Computed values

- rock-salt indium monoselenide: MACE-MPA-0 (machine-learned potential) shear modulus (Hill average) 16.20 GPa, Young's modulus (Hill average) 42.03 GPa, elastic constant C11 69.11 GPa, elastic constant C12 17.20 GPa, elastic constant C44 11.70 GPa
- TiMoCo6 (space group P-6m2): MACE-MPA-0 (machine-learned potential) shear modulus (Hill average) 90.22 GPa, Young's modulus (Hill average) 234.8 GPa, elastic constant C11 342.2 GPa, elastic constant C12 139.6 GPa, elastic constant C13 115.1 GPa, elastic constant C33 348.7 GPa
- BeSO4 (space group I-4): PBEsol shear modulus (Hill average) 33.17 GPa, Young's modulus (Hill average) 73.92 GPa, elastic constant C11 81.01 GPa, elastic constant C12 -21.74 GPa, elastic constant C13 25.07 GPa
- InAlAsBi (space group Pm): r2SCAN shear modulus (Hill average) 26.13 GPa, Young's modulus (Hill average) 66.81 GPa, Poisson's ratio (Hill average) 0.278, longitudinal speed of sound in a polycrystal 3.803 km/s, transverse speed of sound in a polycrystal 2.108 km/s, elastic Debye temperature 224.9 K
- AuCuSn₂ (space group P3̄m1): PET-OMAD-S (machine-learned potential) shear modulus (Hill average) 28.16 GPa, Young's modulus (Hill average) 76.09 GPa, elastic constant C11 111.0 GPa, elastic constant C12 72.48 GPa, elastic constant C13 62.57 GPa, elastic constant C33 152.0 GPa
- LaPtSb (space group F-43m): PET-OMat-S (machine-learned potential) shear modulus (Hill average) 30.79 GPa, Young's modulus (Hill average) 82.55 GPa, elastic constant C11 149.4 GPa, elastic constant C12 54.78 GPa, elastic constant C44 22.94 GPa, Poisson's ratio (Hill average) 0.341
- GaBAs2 (space group P3m1): PET-OMAD-S (machine-learned potential) shear modulus (Hill average) 53.27 GPa, Young's modulus (Hill average) 133.2 GPa, elastic constant C11 156.2 GPa, elastic constant C12 53.05 GPa, elastic constant C13 40.73 GPa, elastic constant C33 225.9 GPa
- indium arsenide: GFN1-xTB (tight binding) shear modulus (Hill average) 13.86 GPa, Young's modulus (Hill average) 38.19 GPa, elastic constant C11 63.33 GPa, elastic constant C12 46.30 GPa, elastic constant C44 19.21 GPa, Poisson's ratio (Hill average) 0.378; vs expt.: shear modulus = 31.4 GPa (zincblende, isotropic polycrystal average), Young's modulus = 76 GPa (polycrystal), C11 = 83 GPa (zincblende, 298 K), C12 = 45 GPa, C44 = 39.59 GPa (single crystal, 293 K), Poisson's ratio = 0.3
- Ga₆N₅P (space group Cm): MACE-MPA-0 (machine-learned potential) shear modulus (Hill average) 67.62 GPa, Young's modulus (Hill average) 168.4 GPa, Poisson's ratio (Hill average) 0.245, Vickers hardness (empirical estimate) 10.21 GPa, longitudinal speed of sound in a polycrystal 6.033 km/s, transverse speed of sound in a polycrystal 3.504 km/s
- Co5Ag6Au (space group P3m1): EAM (force field) shear modulus (Hill average) 45.39 GPa, Young's modulus (Hill average) 123.1 GPa, elastic constant C11 214.7 GPa, elastic constant C12 125.1 GPa, elastic constant C13 96.40 GPa, elastic constant C33 217.3 GPa
- α-quartz silica: CHGNet 0.3.0 (machine-learned potential) shear modulus (Hill average) 37.98 GPa, Young's modulus (Hill average) 88.62 GPa, energy relative to the P3121 structure 0.00 meV/atom, Poisson's ratio (Hill average) 0.167, longitudinal speed of sound in a polycrystal 6.283 km/s, transverse speed of sound in a polycrystal 3.973 km/s; vs expt.: shear modulus = 45 GPa (quartz, isotropic polycrystalline average), Young's modulus = 95.6 GPa (single crystal, Hill average of measured single-crystal constants), Poisson's ratio = 0.084 (alpha quartz), longitudinal speed of sound = 5970 m/s (quartz, mean over crystal orientations), transverse speed of sound = 4.09 km/s (295 K, Voigt-Reuss-Hill average of measured elastic constants)
- D023 Pd₃In, started as I4/mmm (form 1): PET-OMAD-S (machine-learned potential) shear modulus (Hill average) 51.25 GPa, Young's modulus (Hill average) 139.0 GPa, elastic constant C11 210.6 GPa, elastic constant C12 122.6 GPa, elastic constant C13 147.4 GPa, elastic constant C33 192.7 GPa
- erbium tantalate (space group I4̄m2): MACE-MPA-0 (machine-learned potential) shear modulus (Hill average) 49.20 GPa, Young's modulus (Hill average) 134.4 GPa, elastic constant C11 310.4 GPa, elastic constant C12 97.29 GPa, elastic constant C13 124.2 GPa, elastic constant C33 210.3 GPa
- LiCo₇O₈ (space group R3̄m): PET-OMat-S (machine-learned potential) (remark: doubtful) shear modulus (Hill average) 69.49 GPa, Young's modulus (Hill average) 180.6 GPa, Poisson's ratio (Hill average) 0.299, longitudinal speed of sound in a polycrystal 6.392 km/s, transverse speed of sound in a polycrystal 3.420 km/s, elastic Debye temperature 535.8 K
- Fe₂CoPt (space group Cmcm): PET-OMat-S (machine-learned potential) shear modulus (Hill average) 53.89 GPa, Young's modulus (Hill average) 145.8 GPa
- PdNi3Si4 (space group Pm): PET-OMat-S (machine-learned potential) shear modulus (Hill average) 60.70 GPa, Young's modulus (Hill average) 161.4 GPa
- BaZn₄Si₃ (space group P4/mmm): SevenNet-l3i5 (machine-learned potential) shear modulus (Hill average) 21.96 GPa, Young's modulus (Hill average) 58.46 GPa, elastic constant C11 76.71 GPa, elastic constant C12 42.17 GPa, elastic constant C13 47.94 GPa, elastic constant C33 95.87 GPa
- Ca₄P₂O (space group I4/mmm): PET-OMAD-S (machine-learned potential) shear modulus (Hill average) 45.79 GPa, Young's modulus (Hill average) 110.9 GPa, elastic constant C11 140.4 GPa, elastic constant C12 25.65 GPa, elastic constant C13 29.88 GPa, elastic constant C33 123.6 GPa
- cesium sulfide (space group Fm3̄m): PET-OMat-S (machine-learned potential) shear modulus (Hill average) 5.88 GPa, Young's modulus (Hill average) 15.35 GPa, elastic constant C11 25.71 GPa, elastic constant C12 6.91 GPa, elastic constant C44 4.25 GPa
- Fe6Co5Ni (space group Cmmm): PET-OMat-S (machine-learned potential) shear modulus (Hill average) 58.69 GPa, Young's modulus (Hill average) 158.0 GPa, Poisson's ratio (Hill average) 0.346, longitudinal speed of sound in a polycrystal 5.483 km/s, transverse speed of sound in a polycrystal 2.660 km/s, elastic Debye temperature 394.4 K
- hexagonal gallium phosphide, on the lattice of AlP: PET-MAD-S 1.6 (machine-learned potential) shear modulus (Hill average) 49.51 GPa, Young's modulus (Hill average) 121.4 GPa, elastic constant C11 145.0 GPa, elastic constant C12 45.25 GPa, elastic constant C13 28.33 GPa, elastic constant C33 170.8 GPa; vs expt.: unstrained GaP (F-43m): shear modulus = 56.5 GPa, Young's modulus = 140 GPa
- ZrTeO4F2 (space group Pmmm): PET-OMAD-S (machine-learned potential) shear modulus (Hill average) 60.19 GPa, Young's modulus (Hill average) 153.6 GPa
- Ga₂InP₂As (space group Imm2): GFN1-xTB (tight binding) shear modulus (Hill average) 32.79 GPa, Young's modulus (Hill average) 84.74 GPa
- GaAlSb₂ (space group Ima2): PET-OMAD-S (machine-learned potential) shear modulus (Hill average) 27.71 GPa, Young's modulus (Hill average) 69.70 GPa, highest zone-centre vibration of the computed cell 327.2 cm⁻¹, energy relative to the P-4m2 order -0.494 meV/atom, Poisson's ratio (Hill average) 0.258, Vickers hardness (empirical estimate) 4.184 GPa; vs expt.: Al0.5Ga0.5Sb (alloy, F-43m): Knoop hardness = 335 kgf/mm² (polycrystal)
- LuAP (space group R3m): SevenNet-0 (machine-learned potential) shear modulus (Hill average) 81.83 GPa, Young's modulus (Hill average) 213.7 GPa, elastic constant C11 266.6 GPa, elastic constant C12 129.8 GPa, elastic constant C13 142.8 GPa, elastic constant C33 292.0 GPa
- W₃Pd₂Si₄ (space group C2/m): MACE-MPA-0 (machine-learned potential) shear modulus (Hill average) 52.74 GPa, Young's modulus (Hill average) 147.2 GPa, Poisson's ratio (Hill average) 0.396, longitudinal speed of sound in a polycrystal 5.170 km/s, transverse speed of sound in a polycrystal 2.148 km/s, elastic Debye temperature 299.1 K
- Mg₂GeSiN₄ (space group Pc): PET-MAD-S 1.6+D3(BJ) (machine-learned potential) shear modulus (Hill average) 100.9 GPa, Young's modulus (Hill average) 252.3 GPa
- platinum: SevenNet-l3i5 (machine-learned potential) shear modulus (Hill average) 56.76 GPa, Young's modulus (Hill average) 158.2 GPa, elastic constant C11 295.2 GPa, elastic constant C12 224.1 GPa, elastic constant C44 77.66 GPa, Poisson's ratio (Hill average) 0.394; vs expt.: shear modulus = 60.8 GPa (fcc (A1)), Young's modulus = 173 GPa (fcc), C11 = 347 GPa (cubic, single crystal, 298 K), C12 = 251 GPa (cubic, single crystal, 298 K), C44 = 76 GPa (fcc), Poisson's ratio = 0.38 (fcc)
- TaW₅N₆ (space group Cm): PET-OMat-S (machine-learned potential) shear modulus (Hill average) 147.6 GPa, Young's modulus (Hill average) 389.2 GPa
- WMoP₃Bi (space group Cm): PET-MAD-S 1.6 (machine-learned potential) shear modulus (Hill average) 96.36 GPa, Young's modulus (Hill average) 237.3 GPa, Poisson's ratio (Hill average) 0.231, longitudinal speed of sound in a polycrystal 5.404 km/s, transverse speed of sound in a polycrystal 3.196 km/s, elastic Debye temperature 409.4 K
- Mg2ZrO4 (space group Imma): MACE-MPA-0 (machine-learned potential) shear modulus (Hill average) 69.02 GPa, Young's modulus (Hill average) 177.8 GPa, Poisson's ratio (Hill average) 0.288, longitudinal speed of sound in a polycrystal 7.654 km/s, transverse speed of sound in a polycrystal 4.177 km/s, elastic Debye temperature 602.1 K
- Li₂MgPb (space group P6₃/mmc): PET-MAD-S 1.6 (machine-learned potential) shear modulus (Hill average) 20.90 GPa, Young's modulus (Hill average) 50.51 GPa, elastic constant C11 78.46 GPa, elastic constant C12 25.97 GPa, elastic constant C13 2.57 GPa, elastic constant C33 52.85 GPa